DFT results

hybrid DFT (HSE06) predicts that CuPt-ordered In2AsSb(11-20) surface (film thickness 6.8 Å) has a calculated band gap of 0.90 eV. In experiments on InAs0.50Sb0.50 (alloy, zinc blende, F-43m), the band gap is 0.11 eV (film, 5 K, magneto-infrared transmission).
HSEsol gives Rb2AlGaO4 (I-4m2) a calculated band gap of 4.62 eV.
DFT (r2SCAN) predicts that Sn2SiGe3 (Cm) (remark: doubtful: the gap is so narrow that the bands may be crossed or inverted) has a calculated band gap of 0.12 eV.
PW91 gives the (110) surface of ScNbGa2 (P4/mmm) (10.2 Å film) a calculated band gap of 0.00 eV.
HSE06@PBE gives the (11-20) surface of ferroelectric LiNbO3 (R3c) (7.8 Å film) a calculated band gap of 4.94 eV. When bulk LiNbO3 (R3c) is measured, the band gap is 4.0 eV (approximate).
r²SCAN+D3(BJ) gives a freestanding sheet of Sn2SSe3 (Pc) (2-layer stack) a calculated band gap of 1.16 eV.
PBE+D3(BJ) predicts that a sheet of TaMoS4 (Pmmn) (1 layer) has a calculated band gap of 0.00 eV.
PBE0@PBE predicts that the (11-20) surface of CuPt-ordered Ga2PAs (R3m) (7.8 Å film) has a calculated band gap of 2.39 eV. When bulk Ga2PAs (alloy, F-43m) is measured, the band gap is 2.0 eV (300 K).
HSEsol predicts that HfO2 (P42/nmc) has a calculated band gap of 6.21 eV. Measurements on HfO2 (phase not stated) find a band gap of 6.0 eV (gate dielectric).
HSE06@PBE gives InGaSeTe (P3m1) a calculated band gap of 0.92 eV.
PBE0@PBE predicts that CdZn2Te3(11-20) surface (P3m1) (film thickness 8.7 Å) has a calculated band gap of 3.27 eV.
DFT (PBEsol) gives D0a TaNi3(001) surface (film thickness 9.0 Å) a calculated band gap of 0.00 eV.
DFT (PBEsol) predicts that Ti2W3 (C2/m) has a calculated band gap of 0.00 eV.
DFT (PBE) gives YSc4N5(010) surface (Immm) (film thickness 6.9 Å) a calculated band gap of 0.19 eV.
DFT (PBE) predicts that CaMoS2Cl(100) surface (I-4m2) (film thickness 3.8 Å) has a calculated band gap of 0.00 eV.
HSE06@PBE gives the (110) face of orthorhombic tridymite (silica) (C2221) (film thickness 13.1 Å) a calculated band gap of 3.59 eV. Measurements on bulk SiO2 (quartz, P3121) find a band gap of 9.0 eV (approximate).
HSE06@PBE predicts that a freestanding sheet of WS2 (tungsten disulfide) (P63/mmc) (3-layer stack) has a calculated band gap of 1.63 eV. Measurements on WS2 (tetralayer, P63/mmc) find an optical gap of 1.49 eV (few layers, 4 layers, 300 K, photoluminescence).
PBE0 gives Mg2CdCl6 (P-31m) a calculated band gap of 6.42 eV.
HSEsol gives the (11-20) surface of Al3InAsSb3 (R3m) (13.0 Å film) a calculated band gap of 0.78 eV.
DFT (PBEsol) gives TiRuO4(100) surface (P-421m) (film thickness 4.6 Å) a calculated band gap of 0.00 eV.
DFT (PBEsol) predicts that sodium sulfate-V has a calculated band gap of 5.10 eV.
DFT-LDA gives SnSi2CGe2 (Imm2) a calculated band gap of 0.00 eV.
hybrid DFT (HSE06) predicts that InGaP2 (P3m1) has a calculated band gap of 1.30 eV. Experimentally, Ga0.5In0.5P (alloy, F-43m) has a band gap of 1.9 eV (298 K, direct, random alloy (disordered Ga/In)).
DFT (r2SCAN) predicts that WMoO6 (Pmn21) has a calculated band gap of 1.68 eV.
HSE06@PBE predicts that the (10-10) surface of alpha-NaS (P-62m) (11.1 Å film) has a calculated band gap of 1.44 eV.
WC predicts that a thin film exposing the (0001) face of NbC (niobium carbide) (~9 Å thick) has a calculated band gap of 0.00 eV.
PBE+D3(BJ) predicts that the (10-10) face of SiC (silicon carbide) (P63/mmc) (film thickness 5.0 Å) has a calculated band gap of 0.00 eV. As measured, bulk SiC (α, P63mc) has a band gap of 3.0 eV (300 K).
hybrid DFT (HSE06) predicts that SnSi2Ge3(11-20) surface (P3m1) (6.0 Å film with H-terminated surfaces) has a calculated band gap of 2.08 eV.
hybrid DFT (HSE06) gives the (11-20) surface of AlGaO3 (R3c) (9.8 Å film) a calculated band gap of 3.94 eV. Experimentally, AlGaO3 (alloy, R-3c) has a band gap of 6.45 eV (film, XPS energy-loss onset).
DFT (PBEsol) gives Sc3CoC4 (Immm) a calculated band gap of 0.00 eV. In experiments on it, the band gap is 0 eV (a metal, no gap).
HSE06@PBE gives YLuTaNbO8 (P2) a calculated band gap of 5.61 eV.
HSE06@PBE gives Li2TaNbO6 (R3) a calculated band gap of 5.44 eV.